First-principles data

At the GGA-PBEsol level, rhombohedral HfZr2Ti2N5 (R3m) shows a N(E) within ~0.2 eV of E_F of 0.369 states/eV per atom.
At the GGA-PBE level, monoclinic Cu2BiSbS4 (P21/m) (-2.4% strain applied along the [010] axis) shows a longest Bi–neighbour distance in the first coordination sphere of 2.675 Å and an average lateral strain of 0.737 %.
According to r²SCAN, a sheet of CuTeMoO6 has a ⟨d_NN⟩ of 1.849 Å, a distance between the outermost atomic planes of 7.591 Å, an a of 5.145 Å and an average Cu-site bond length (4 nearest neighbors) of 2.039 Å.
At the GGA-PBEsol level, cubic BaSrRu2O6 (Fm-3m) shows a V/N of 12 Å3/atom.
According to EAM (force field), orthorhombic FeCo7 (Cmm2) (+2% strain along [010], no Poisson relaxation) has a strain energy E_s of 4.655 meV atom⁻¹ and a σ (uniaxial, tension positive) of 6.501 GPa.
At the MACE-MPA-0 (machine-learned potential) level, rhombohedral Cr3Nb2N5 (R-3m) (external pressure of 3 GPa) shows a V/N of 9 Å3/atom.
At the MACE-MPA-0 (machine-learned potential) level, MgSc2C2 (P-6m2) (+1% biaxial strain in the (0001) plane) shows a V/N of 15 Å3/atom.
According to GGA-PBE, LiLaPbP2 (Pmmm) (-1.5% biaxial strain in the (001) plane) has a N(E) within ~0.2 eV of E_F of 0.290 states/eV per atom and a ⟨σ_∥⟩ (tension positive) of -2.287 GPa.
According to GGA-PBE, CrSb2 (Pnnm) has a N(E) within ~0.2 eV of E_F of 0.541 states/eV per atom, a spin polarization near the Fermi level of -92.44 % and a maximum local spin moment of 1.896 μB. As measured, CrSb2 (Pnnm) has an ordered moment of 1.9 μB (orthorhombic marcasite, for Cr, neutron diffraction).
At the r2SCAN+rVV10 level, orthorhombic LiNbSO (Imm2) (remark: doubtful: it includes the strain energy of another functional's geometry) shows an E_f of -1.8 eV/atom.
At the HSE06@PBE level, LiBiHf2O6 (C2/m) (+1.6% biaxial strain in the (001) plane) shows a calculated energy band gap of 4.4 eV.
According to r²SCAN, Ga3AlN4 (P3m1) (+1% biaxial strain in the (0001) plane) has a minimum optical phonon frequency ω_min at the Γ point (imaginary modes negative) of 112.2 cm⁻¹.
According to GGA-PBE, rhombohedral ordered Sr0.5Ca0.5O (R-3m) (+2.4% strain applied along the [0001] axis) has an electron band mass of 0.55 m_0.
At the GGA-PBEsol level, monoclinic TiTaVSi6 (P2) shows a calculated energy band gap of 0.0 eV.
At the PET-OMAD-S (machine-learned potential) level, hexagonal ordered Ta0.25Nb0.75C (P-6m2) (remark: without LO-TO splitting) shows a maximum zone-center phonon frequency (no LO-TO splitting) of 660 cm⁻¹.
At the GGA-PBEsol level, hexagonal NiCu (P-6m2) shows a mean Fermi speed of 3.566 10⁵ m/s and an E − E(P4/nmm) of 11.08 meV atom⁻¹.
According to PET-OMat-S (machine-learned potential), tetragonal AlVTe4 (I-4) (remark: without LO-TO splitting) has a maximum zone-center phonon frequency (no LO-TO splitting) of 306 cm⁻¹.
At the vdW-DF2 level, gamma-Ag3SI shows an E − E(R32) of -12.58 meV atom⁻¹.
According to rigid-ion Morse (force field), tetragonal Ba2SnTiO6 (P4/mmm) (under +3% shear between [100] and [001]) has a strain energy E_s of 4.209 meV atom⁻¹ and a stress in shear of 3.351 GPa.
According to RPBE, orthorhombic SnHfO4 (Cmmm) (in the SnGeO4 lattice) has a calculated energy band gap of 2.6 eV.
According to GGA-PBE, tetragonal MnFePtNi9 (P4mm) (under +2.4% shear between [110] and [001]) has a N(E) within ~0.4 eV of E_F of 1.133 states/eV per atom, a spin polarization near the Fermi level of -41.34 %, a maximum local spin moment of 3.371 μB, a strain energy E_s of 2.593 meV atom⁻¹ and a stress in shear of 2.990 GPa.
At the revPBE level, orthorhombic ordered Ta1.5Nb0.5S5 (Pmm2) shows an E_f of -0.7 eV/atom.
According to PET-OMat-S (machine-learned potential), wurtzite InN (P63mc) (under biaxial strain of -2% in the (10-10) plane) (remark: without LO-TO splitting) has a maximum zone-center phonon frequency (no LO-TO splitting) of 556 cm⁻¹. As measured, InN (F-43m) has a highest zone-centre phonon of 457 cm⁻¹ (film, Raman scattering).
At the GGA-PBEsol level, rhombohedral InBN2 (R3m) shows a hole effective mass (harmonic mean over directions) of 0.297 m_0.
At the PET-OMat-S (machine-learned potential) level, rhombohedral ordered SnS0.5Se0.5 (R-3m) shows a V/N of 26 Å3/atom.
At the LAK level, cubic Co (Fm-3m) shows a C12 of 154.9 GPa, a C44 of 157.0 GPa and a maximum local spin moment of 1.994 μB. Experiment gives it a C12 of 160 GPa (298 K) and a C44 of 92 GPa (298 K). Experiment gives Co (cubic close-packed (fcc), nanocrystalline, Fm-3m) an ordered moment of 1.8 μB (film, 21.6 nm, for Co, 300 K, SQUID magnetometry).
At the Stillinger-Weber (force field) level, rhombohedral CdZn3SSe3 (R3m) (+2% strain along [1-100], no Poisson relaxation) shows a strain energy E_s of 3.516 meV atom⁻¹ and a σ (uniaxial, tension positive) of 2.321 GPa.
According to HSE06@PBE, BaBeS4 (P21/c) has a calculated E_g (direct) of 1.794 eV.
At the PET-OMat-S (machine-learned potential) level, Tl2TiF6 (P-3m1) shows a V/N of 17 Å3/atom.
At the PBE+D3 level, orthorhombic ordered GaP0.25Sb0.75 (Amm2) (remark: doubtful: it includes the strain energy of another functional's geometry) shows an E_f of -0.2 eV/atom.
At the PET-OMat-S (machine-learned potential) level, B2 CoAl (Pm-3m) (+2% equibiaxial strain in (001), other strain components zero) (remark: without LO-TO splitting) shows a maximum zone-center phonon frequency (no LO-TO splitting) of 302 cm⁻¹.
According to GGA-PBEsol, orthorhombic Sr2BiNbO6 (Amm2) (remark: doubtful) has a hole effective mass (harmonic mean over directions) of 1.903 m_0.